DFT-PBEsol gives AuPt2 in C2/m a ρ of 20.64 g/cm3, a mean NN distance of 2.746 Å, a unit-cell edge length a of 10.68 Å, a b lattice parameter of 2.759 Å, a unit-cell parameter c of 6.709 Å and a lattice angle β of the conventional cell of 107.1 °.

PET-OMAD-S (machine-learned potential) gives CdHg3STe3 in Amm2 (+1.6% isotropic strain within the (001) plane) (remark: without LO-TO splitting) a highest optical phonon frequency at Γ of 217 cm^-1.

DFT (r2SCAN) gives SnGe3C2 in P3m1 (external pressure of 7.5 GPa) a change in cell volume of -6.181 %.

hybrid DFT (HSE06) gives HoCo3B2 in P6/mmm a calculated band gap E_g of 0.0 eV.

MS1 predicts that Si3C in C2/m has a density of states within about 0.2 eV of the Fermi energy of 0.217 states/eV per atom.

hybrid DFT (HSE06) predicts that Zn3Sn2Te5 in C2/m has a calculated band gap E_g of 0.0 eV.

hybrid DFT (HSE06) predicts that Os3As2 in P-3m1 (remark: without LO-TO splitting) has a highest optical phonon frequency at Γ of 289 cm^-1.

DFT-PBEsol predicts that Cu6InSn in P-6m2 (remark: without LO-TO splitting) has a highest optical phonon frequency at Γ of 227 cm^-1.

hybrid DFT (HSE06) predicts that Lu2CS in P63/mmc has an elastic constant C44 of 81.42 GPa, a Voigt-Reuss-Hill Poisson ratio ν_VRH of 0.198, a v_L (polycrystal) of 5.068 km/s, an isotropic aggregate V_S of 3.109 km/s and a Debye temperature derived from elastic moduli of 392.0 K.

AM05 predicts that Ti2FeIr2PdAl2 in P-4m2 has a magnetization M of 0.1 μB per atom.

In the lab, CuTlTe2 (phase not stated) shows a formation enthalpy of -72.6 kJ/mol (298 K, EMF). SCAN+rVV10 gives CuTlTe2 in I-42d (remark: doubtful: it includes the strain energy of another functional's geometry) an enthalpy of formation of -0.1 eV/atom.

r2SCAN+rVV10 gives InGa4P3As2 in R3m an enthalpy of formation of -0.4 eV/atom.

MS-PBEl predicts that post-aragonite strontium carbonate has a harmonic average of the effective mass of holes over crystal directions of 1.794 m0 and a relative energy E_rel (reference: R3m structure) of 78.21 meV/atom.

PBEsol+DMFT gives PdNiO2 in R-3m (+0.5% isotropic strain within the (0001) plane) a largest persistent d-electron local moment in the paramagnet of 1.046 μB, a max. d-shell μ_inst of 1.525 μB and an effective mass enhancement of 3.089.

When unstrained AlAsO4 (trigonal, P3121) is measured, the bulk modulus is 36 GPa. MACE-MPA-0 (machine-learned potential) predicts that AlAsO4 in I-4 (on the lattice of AlPO4) has a bulk modulus of 24 GPa.

Experiment gives unstrained MgTe (P63mc) a volume of 32.42 Å³/atom (diffraction). MACE-MPA-0 (machine-learned potential) predicts that magnesium telluride in F-43m ([110] axis strained uniaxially by +1.2%) has an atomic volume of 34 Å3/atom.

PET-OMAD-S (machine-learned potential) gives TiOsIrIn in F-43m a v_L (polycrystal) of 4.942 km/s, an isotropic aggregate V_S of 2.603 km/s and a Debye temperature derived from elastic moduli of 348.1 K.

DFT-PBEsol predicts that Zr4CoPd in P4/mmm has a magnetization M of 0.1 μB per atom.

In the lab, unstrained ZrS2 (1T, P-3m1) shows a band gap of 1.7 eV. r2SCAN+D3(BJ) predicts that zirconium disulphide in R-3m (under biaxial strain of +1% in the (0001) plane, other dimensions fixed) has a calculated band gap E_g of 1.3 eV.

vdW-DF-cx gives PtTeClF in P-1 an atomic volume of 21 Å3/atom.

PET-MAD-S 1.6 (machine-learned potential) gives CaInO6I in P312 (remark: without LO-TO splitting) a highest optical phonon frequency at Γ of 694 cm^-1.

r2SCAN+D3(BJ) predicts that 1T-stannic selenide in P-3m1 (+1.5% isotropic strain within the (0001) plane) (remark: without LO-TO splitting) has a highest optical phonon frequency at Γ of 244 cm^-1.

PET-OMat-S (machine-learned potential) predicts that ZrTiSn2C4 in P3m1 has an enthalpy of formation of 0.3 eV/atom.

DFT (r2SCAN) gives Ba4N2HBr in R-3m (-0.75% isotropic strain within the (0001) plane) a lattice strain perpendicular to the (0001) planes of 0.524 %.

DFT (LDA) gives CaAlF6 in Fm-3m a density of states within about 0.2 eV of the Fermi energy of 1.283 states/eV per atom.

DFT-PBEsol predicts that Mg2LuAg in F-43m (using the Mg2LaAg cell parameters) has an intrinsic resistivity at 300 K of 26 μΩ cm.

TM predicts that MoMnAl in I4mm has an atomic volume of 13 Å3/atom.

DFT-PBEsol gives LaPdGa in P-6m2 a calculated band gap E_g of 0.0 eV.

DFT-PBEsol predicts that Ga3InAsSb2P in Pm has a softest optical mode frequency at q = 0 (negative if unstable) of 49.00 cm^-1.

PET-OMat-S (machine-learned potential) gives Ti2NbSi2 in P4/mbm a bulk modulus of 155 GPa.

MGGAC gives Ga2AlAs3 in P3m1 (external pressure of 1 GPa) a calculated minimum direct band gap of 2.354 eV.

When unstrained CuSiO3 (R-3) is measured, the volume is 15.50 Å³/atom (diffraction). r2SCAN+D3(BJ) gives CuSiO3 in Pmma (+1% biaxial strain in the (001) plane) (remark: not the ground state) an atomic volume of 11 Å3/atom.